DFT results

Within PBE0@PBE, chalcopyrite MgSiN2 (110) (9.8 Å film) is found to have a computed minimum vertical band gap of 4.873 eV. As measured, MgSiN2 (Pna21) has a smallest direct gap of 6.35 eV (film, optical transmittance). Cu substituting for Pt in Mg2PtSi (space group P63/mmc) (1 in 8) was studied in DFT (LDA), where its substitutional energy equals 2.6 eV. Within r²SCAN+rVV10, a freestanding sheet of SnGePCl (space group Pmn2_1) (1 layer) is found to have an ionisation energy of 5.8 eV. Within DFT (r2SCAN), a neutral Si-on-Ni antisite in PtNiSi2 (space group Pmc21) (32-atom cell, from the pure elements) is found to have a formation energy of 3.3 eV. Within DFT (r2SCAN), a neutral Si vacancy in Si4Sn3Ge (space group P-43m) (32-atom cell) is found to have a near-Fermi-level density of states (DOS, window half-width ≈ 0.4 eV) of 0.193 states/eV per atom. Zn2SnGeO6 (space group R3) was studied in DFT (LDA), where its harmonic average of the effective mass of holes over crystal directions equals 2.256 m0. The neutral S self-interstitial in GaS (space group R-3m) (under +2.4% of biaxial strain in the (0001) plane, 52-atom cell) was studied in PBEsol+D3, where its computed width of the largest electronic gap close to EF equals 0.878 eV and its computed electronic gap between occupied and empty levels equals 0.878 eV. Measurements on GaS (3-layer polytype, R-3m) find a band gap of 2.55 eV (film, room-temperature photoluminescence). Al4BAs5 (space group R3m) was studied in B3LYP, where its computed width of the largest electronic gap close to EF equals 1.643 eV and its computed electronic gap between occupied and empty levels equals 1.643 eV. Ni3Al4 (space group C2/m) was studied in EAM (force field), where its volume equals 14 Å^3/atom. Within rigid-ion Morse (force field), SnGeO4 (001) (space group P2_1/c) (5.1 Å film) is found to have a specific surface energy of 1.9 J m⁻². A (100) slab of umangite (Cu3Se2) (6.2 Å film) was studied in DFT (PBEsol), where its near-Fermi-level density of states (DOS, window half-width ≈ 0.2 eV) equals 0.713 states/eV per atom. hcp Fe (0001) (space group P6_3/mmc) (7.6 Å film) was studied in DFT (LDA) (remark: doubtful), where its WF equals 5.5 eV. Measurements on Fe (Im-3m) find a work function of 4.5 eV (approximate value).